Within DFT (PBEsol), Al6P2AsSb3 (space group P3m1) (+3% biaxial strain in the (11-20) plane, other dimensions held) (remark: without LO-TO splitting) is found to have a highest Γ-point phonon frequency of 392 1/cm. Within optB88-vdW, c-boron phosphide (uniaxial strain ε = -1.6% along [001]) (remark: without LO-TO splitting) is found to have a highest Γ-point phonon frequency of 815 1/cm. Experimentally, unstrained BP (zinc blende, F-43m) has a highest zone-centre phonon of 794 cm⁻¹ (300 K, Raman scattering). ScInS2 (space group P63/mmc) was studied in r2SCAN meta-GGA (remark: without LO-TO splitting), where its highest Γ-point phonon frequency equals 367 1/cm. Within DFT (PBEsol), Ta4Mo (space group R-3m) (remark: without LO-TO splitting) is found to have a highest Γ-point phonon frequency of 206 1/cm.